ordered HfSn0.25Ge0.25Si0.5O4 (space group #115) by r2SCAN meta-GGA (remark: doubtful: it includes the strain energy of another functional's geometry) -> formation energy per atom -3.12 eV per atom
CoPtNi (space group P3m1) by EAM (force field) -> volume 12.2 A^3/atom
AuSn2Sb2 (space group #41), (100)-oriented surface, slab thickness = 13.1 Å by GGA-PBEsol -> work function 4.25 eV
beta-GaS, V_{Ga}^0, supercell of 32 atoms by PBEsol+D3(BJ) -> total spin magnetic moment of the cell 1 Bohr magnetons, maximum local spin moment 0.161 Bohr magnetons
N-phase NaNbO3 by GGA-PBEsol -> volume 11.9 A^3/atom; vs observed: volume 11.93 Å³/atom (84 K, diffraction)
phenacite-type Ge3N4 by r2SCAN meta-GGA -> calculated widest DOS gap near the Fermi level EF 2.794 eV, calculated energy gap between occupied and unoccupied states 2.794 eV
CdSnO3 (space group #12) by MACE-MPA-0+D3(BJ) (machine-learned potential) -> lowest optical phonon frequency at Γ (imaginary shown as negative) 68.00 cm⁻¹
TaWSe4 (space group #12), free-standing 2D crystal, 1 ML by DFT-LDA -> electronic DOS in a window of about ±0.2 eV centered on the Fermi energy 0.547 states/eV per atom
β-MoGe2 (space group #139), (110)-oriented surface, slab thickness = 11.8 Å by r2SCAN meta-GGA -> work function 4.27 eV
ordered Ge0.5Si0.5O2 (space group #9), Si_{Ge}^0 (site 1 of 2), 24-atom supercell, referenced to the pure elements by GGA-PBEsol (remark: doubtful: it includes the strain energy of another functional's geometry) -> formation enthalpy -3.56 eV
Al, (111) thin film, slab thickness of about 9 Å by r2SCAN meta-GGA -> lattice parameter a 2.825 angstrom, average distance from each atom to its closest neighbor 2.825 angstrom, thickness excluding van der Waals radii 6.979 angstrom
KFeTe2 (space group #15), (010) biaxial strain, ε∥ = +3% by r2SCAN meta-GGA -> maximum local spin moment 3.341 Bohr magnetons
TiHfCN (space group #123), N_{C}^0, 32-atom supercell, -1% in-plane biaxial strain, (001)-oriented in the ordered crystal's frame by GGA-PBEsol -> electronic DOS in a window of about ±0.4 eV centered on the Fermi energy 0.285 states/eV per atom
Tl4Br3Cl (space group Pm-3m) by GGA-PBEsol -> TlBr–TlCl mixing energy (Fm-3m endmembers as reference) 5.584 meV per atom
IrPtSi2 (space group #11) by PET-MAD-S 1.6 (machine-learned potential) -> formation energy per atom -0.77 eV per atom
ordered In0.5Ga0.5S0.5Se0.5, free-standing 2D crystal by GGA-PBEsol -> mean in-plane stiffness (2D Young's modulus) 63.30 N/m